Simulation summary

1. Ta4NiB (P4/mcc): r²SCAN volume 14.5 Å³/atom
2. Na2PtS2 (Cmc2_1): optB86b-vdW volume 20.0 Å³/atom
3. Hg2SnSiAs4 (I-4): r2SCAN+rVV10 volume 25.9 Å³/atom
4. ZnTeO4 (Cmmm): r²SCAN volume 11.3 Å³/atom
5. Rh3InSnSe2 (R-3m): r2SCAN+rVV10 volume 18.5 Å³/atom
6. Sc2ZnN (P6_3/mmc): r2SCAN+rVV10 volume 15.6 Å³/atom
7. LiSr2Ga7 (P-4m2): r²SCAN volume 20.9 Å³/atom
8. Sc4ZrV23Ge24 (C2): r²SCAN volume 15.3 Å³/atom
9. Rh2Cu (P-3m1): r²SCAN volume 13.1 Å³/atom
10. Ag5SbS4 (Cmc2_1): r²SCAN volume 21.2 Å³/atom; vs lab value: volume = 20.80 Å³/atom (diffraction)
11. rock-salt PbTe (Fm-3m): vdW-DF-cx volume 33.8 Å³/atom; vs lab value: volume = 33.73 Å³/atom (diffraction)
12. Li2MnW2O8 (P-1): r2SCAN+U volume 10.8 Å³/atom